Calculated properties

Crystal, Space group, Case, Theory, Remark, Result, measured
WMo3S6Se2, Cm, at 2 GPa, PBE+D3(BJ), doubtful, electron effective mass m* 0.51 mₑ, -
monoclinic Al2GaInN4, Pm, -, HSE06@PBE, -, theoretical Eg (direct) 2.876 eV, -
rhombohedral Sb2Te3, R-3m, pressurized to 2 GPa, PBE+D3, -, average volume per atom 31.3 Å3/atom, Sb2Te3 (R-3m) at ambient pressure: volume 31.24 Å³/atom (diffraction)
bridgmanite (MgSiO3), -, uniaxial [100] strain of +1.5%, HSE06@PBE, -, theoretical Eg (direct) 7.741 eV, "unstrained MgSiO3 (enstatite, Pbca): band gap 8.8 eV (300 K, normal-incidence specular reflectance)"
hexagonal Ti4AlC2Sn, P-6m2, under +2.25% shear between [11-20] and [0001], PET-OMat-S (machine-learned potential), -, energy difference ΔE with respect to the unstrained lattice 2.265 meV/atom; shear stress τ 2.222 GPa, -
orthorhombic GaSc4Y3N8, Pmmm, "+2% uniaxial deformation along [100], cell otherwise fixed", HSE06+D3(BJ)-ATM, -, theoretical electronic band gap 1.13 eV, -
rhombohedral BiLiF6, R-3, -, DFT-PBEsol, -, lowest zone-center optical phonon frequency (negative if imaginary) 97.92 cm^-1; mean electronic dielectric constant ε∞ 2.457; directionally averaged long-wavelength refractive index 1.567; birefringence Δn (ne − no) 0.006, -
rhombohedral AlGa2In2Sb5, R3m, under biaxial strain of +0.75% in the (0001) plane, DFT-PBE, -, average volume per atom 33.0 Å3/atom, -